Calculated properties

* Fe1 Mg1 Sc2 (P4/mmm): HSE06 lowest optical phonon at the zone centre (negative if imaginary) 162.5 cm⁻¹
* Fe4 Mn1 V1 (F-43m): PBEsol (remark: doubtful) density of states within about 0.2 eV of the Fermi level 1.184 states/eV per atom, spin polarisation near the Fermi level -20.47 %, shear modulus (Hill average) 101.3 GPa, Young's modulus (Hill average) 254.7 GPa, elastic constant C11 279.9 GPa, elastic constant C12 122.0 GPa
* Co4 Ge3 Si3 Ti6 (Amm2): HSE06 density of states within about 0.4 eV of the Fermi level 0.513 states/eV per atom
* rhombohedral Se (R-3): vdW-DF3-opt2 computed smallest direct gap 1.052 eV; vs lab value: Se (P3221): smallest direct gap = 1.95 eV (at an unstated temperature)
* H2Zn2O3 (P-3m1): r2SCAN+D3(BJ) formation energy -1.32 eV/atom
* Cd2 S1 Se5 Zn4 (Cm): r²SCAN hole mass (harmonic mean over directions) 0.308 m_e
* Fe7 Pd9 (I4/mmm), ε_biax = +1% in the (110) plane: HSE06 (remark: not the ground state) computed band gap 0.00 eV
* Ag7 Mg1 (Fmmm): HSE06 formation energy -0.08 eV/atom
* Ba1 I6 Sr1 Tl2 (R3), +4.5% [0001] uniaxial strain, lateral dimensions fixed: PBE0 computed smallest direct gap 5.000 eV, median energy of the optical transitions 7.408 eV
* C1 Fe2 Sn1 W1 (P4/mmm), ε_biax = -1% in the (001) plane: r2SCAN+rVV10 density of states within about 0.2 eV of the Fermi level 0.536 states/eV per atom, spin polarisation near the Fermi level -66.69 %, largest spin moment on one atom 2.180 μB, orbital moment of the most magnetic element 0.077 μB, energy relative to the unstrained cell 4.020 meV/atom, mean in-plane stress, positive in tension -4.913 GPa
* O4 Pt1 Sn1 (I4_1md): HSE06 formation energy -1.12 eV/atom
* Fe4 Ga1 Hf3 (R-3m): LDA (remark: doubtful: it includes the strain energy of another functional's geometry) formation energy -0.38 eV/atom
* Al2 Cd1 O4 (Imma), ε_biax = +4.5% in the (001) plane: MACE-MPA-0 (machine-learned potential) energy relative to the unstrained cell 29.43 meV/atom, mean in-plane stress, positive in tension 8.861 GPa
* F5 Na1 (I4_1/amd): LDA (remark: doubtful: it includes the strain energy of another functional's geometry) formation energy -0.97 eV/atom
* Al1 V3 (Pm-3n): HSE06 density of states within about 0.2 eV of the Fermi level 1.276 states/eV per atom
* AlB2-type ZrB2 (P6/mmm), uniaxial strain ∥ [0001]: +2%: PBEsol volume 10.2 Å³/atom; vs lab value: unstrained ZrB2 (P6/mmm): volume = 10.18 Å³/atom (diffraction)
* SC16 GaAs (Pa-3): r2SCAN+D3(BJ)-ATM volume 20.8 Å³/atom; vs lab value: GaAs (F-43m): volume = 22.59 Å³/atom (diffraction)
* As3 Ga1 In3 Sb1 (Amm2): M08-HX (remark: doubtful: differences from other cells or methods may come from unequal k-meshes, smearings or other settings) computed smallest direct gap 2.768 eV
* GaAlPAs (P3m1), -1.5% biaxial strain in the (0001) plane: HSE06 mean electron effective mass 0.26 m_e
* Pb2SnZnS4 (Pm), at 8 GPa: PBEsol (remark: doubtful: the gap is so narrow that the bands may be crossed or inverted) computed smallest direct gap 0.906 eV
* Rb3 Ta1 Te4 (I-43m), ε_biax = +2.4% in the (001) plane: r²SCAN mean electron effective mass 0.85 m_e
* Co1 Fe1 Ge4 Y2 (C2), ε_biax = +1.5% in the (001) plane: HISS computed band gap 0.00 eV
* Al1 Co1 Pt1 Ru1 (F-43m): PBEsol volume 13.3 Å³/atom
* Pd2 Ti1 (I4/mmm), at 10 gigapascals: AM05 volume 14.2 Å³/atom
* Hg2 Pb1 Se2 Te1 (Immm): PBEsol computed band gap 0.00 eV
* Y2Pd3ZnSi4 (P-4m2), +2% biaxial strain in the (001) plane, other dimensions held: OFR2 computed band gap 0.00 eV
* Al3 Cu4 Pt1 Ru2 (P3m1): MACE-MPA-0 (machine-learned potential) bulk modulus 137 GPa
* S1 W2 (C2/m): PBEsol density of states within about 0.4 eV of the Fermi level 0.549 states/eV per atom
* Cu2CrCl6 (R3): r2SCAN+rVV10 net magnetic moment 0.44 μB/atom
* Fe1 Ge4 La2 Rh1 (Amm2), ε_biax = +0.75% in the (010) plane: PBEsol computed band gap 0.00 eV
* hexagonal close-packed Sn: LDA volume 25.5 Å³/atom; vs lab value: Sn (I41/amd): volume = 27.05 Å³/atom (diffraction)
* Cu1 N2 (R-3m), keeping the CuO2 lattice: r2SCAN+D3(BJ) mean distance to the nearest neighbour 1.900 Å, mean distance from the N site to its 3 nearest neighbours 1.900 Å